Simulation summary

Measurements on CsAu (Pm-3m) find a = 4.263 Å (X-ray diffraction) and a density of 7.065 g/cm³ (CsCl type). We ran DFT-PBE on CsCl-type CsAu (space group Pm-3m) and found that its lattice constant a is 4.381 angstrom, its mass density is 6.513 g/cm3 and its average nearest-neighbor distance is 3.794 angstrom.
When wurtzite GaSb (space group P63mc) (+2.4% biaxial strain in the (0001) plane) is calculated with DFT-PBE, the V/N is 31 Å^3/atom.
As measured, Cs2PbCl6 (Fm-3m) has a volume of 31.57 Å³/atom (diffraction). We ran DFT (r2SCAN) on vacancy-ordered double perovskite Cs2PbCl6 (space group Fm-3m) and found that its V/N is 33 Å^3/atom.
When LaScB$_2$Te$_6$ (space group R$\bar{3}$) is calculated with DFT (r2SCAN) (remark: doubtful), the CBM effective mass is 0.79 m_0.
When ordered ZrS$_{0.5}$Se$_{1.5}$ (space group P3m1) is calculated with MACE-MPA-0+D3(BJ) (machine-learned potential), the lowest ω$_{opt}$(Γ) (< 0 if imaginary) is 24.33 cm^-1.
Measurements on PbSe (NaCl type, Fm-3m) find a zone-centre TO phonon of 44 cm⁻¹ (77 K). We ran MACE-MPA-0 (machine-learned potential) on zinc-blende PbSe (remark: without LO-TO splitting) and found that its top zone-centre optical mode is 122 cm^-1.
We ran DFT-PBE on Pt$_5$IrGe$_2$Si (space group Pm) and found that its V/N is 16 Å^3/atom.
When HfNbFe$_4$ intermetallic (space group F$\bar{4}$3m) is calculated with SevenNet-0 (machine-learned potential), the K$_0$ is 150 GPa.
When Na3Sb (P63/mmc) is measured, the band gap is 1.1 eV (hexagonal, Na3As type, n-type). When hexagonal Na$_3$Sb (space group P6$_3$/mmc) is calculated with PBE0, the computed E$_g$ (direct) is 1.725 eV.
When ZrPb4Ge5 (space group I-4) is calculated with PET-OMat-S (machine-learned potential), the V/N is 33 Å^3/atom.
We ran DFT-PBEsol on Cu$_3$TaAs$_2$I$_2$ (space group Cmm2) and found that its enthalpy of formation is -0.1 eV/atom.
When TiNiGeSi (space group Pm) (-0.8% biaxial strain in the (001) plane) is calculated with MACE-MPA-0 (machine-learned potential), the V/N is 14 Å^3/atom.
We ran PW91 on Na$_5$MnO$_4$ (sodium manganese oxide) (space group Pmn2$_1$) (spins alternating (001) planes) (remark: doubtful: it includes the strain energy of another functional's geometry) and found that its energy difference ΔE with respect to the ferromagnetically initialised state is -3.26 meV per Mn atom.
When aluminum chloride (space group #12) (+1% strain along [010], no Poisson relaxation) is calculated with PET-OMAD-S+D3(BJ) (machine-learned potential), the E(ε) − E(0) is 0.486 meV/atom and the stress along the uniaxial loading direction (positive for tension) is 0.739 GPa.
We ran DFT-PBE on Ni3Cu3Sn2 (space group Pmm2) (-0.5% biaxial strain in the (001) plane) and found that its lattice constant a is 4.287 angstrom, its unit cell dimension b is 5.402 angstrom, its length of lattice vector c is 4.711 angstrom, its mass density is 9.196 g/cm3, its average nearest-neighbor distance is 2.607 angstrom and its shortest Cu nearest-neighbour distance is 2.551 angstrom.
When La$_2$ScAlO$_6$ (lanthanum scandium aluminum oxide) (space group R$\bar{3}$) (-2% biaxial strain in the (0001) plane) is calculated with DFT-PBEsol, the CBM effective mass is 1.21 m_0.